Cs2CdGe3S8 [P212121] by DFT-LDA -> ΔEf -0.72 eV atom⁻¹
CeN [Fm-3m] by AM05 -> ΔEf -1.46 eV atom⁻¹ [measured: formation enthalpy = -78.2 kcal/mol (298 K)]
chalcopyrite AgAlS2 [I-42d] by GGA-PBEsol -> ΔEf -0.76 eV atom⁻¹
D019 InSc3 by vdW-DF3-opt2 -> ΔEf -0.32 eV atom⁻¹
RbTi2P3O12 [R-3c, no. 167] by r2SCANh -> ΔEf -2.82 eV atom⁻¹
Mn3Sn [P63/mmc] by r2SCAN+D4 -> ΔEf -0.05 eV atom⁻¹
NiB (nickel monoboride) [Cmcm, no. 63] by r2SCAN meta-GGA -> ΔEf -0.24 eV atom⁻¹ [measured: formation enthalpy = -46.4 kJ/mol (orthorhombic, 298 K)]
Tl3AsSe3 (thallium arsenic selenide) [R3m, no. 160] by r2SCAN meta-GGA -> ΔEf -0.38 eV atom⁻¹
EuB6 [Pm-3m] by GGA-PBE -> ΔEf -0.48 eV atom⁻¹
zircon-type holmium orthovanadate by revPBE+D3 -> ΔEf -2.94 eV atom⁻¹
MnSn2 (manganese distannide) [I4/mcm, no. 140] by BEEF-vdW, with its ensemble's spread -> ΔEf 0.02 eV atom⁻¹ [measured: formation enthalpy = -27.4 kJ/mol (tetragonal, 298 K)]
BGO (bismuth germanate) by HSE06+D3 -> ΔEf -1.51 eV atom⁻¹
beta-K2SO4-type thallium selenate by PBE+D3 (remark: D3 may have made this false) -> ΔEf -0.91 eV atom⁻¹ [measured: formation enthalpy = -151 kcal/mol (298 K)]
ScCo2 [Fd-3m] by rVV10 -> ΔEf -0.37 eV atom⁻¹ [measured: formation enthalpy = -97.49 kJ/mol (powder, direct synthesis calorimetry)]
cesium copper sulfide CsCuS6 [P-1, no. 2] by rev-vdW-DF2 -> ΔEf -0.38 eV atom⁻¹
NiSO4 (nickel sulfate) [Cmcm, no. 63] by revPBE -> ΔEf -0.95 eV atom⁻¹ [measured: formation enthalpy = -213 kcal/mol (298 K, dissociation pressure)]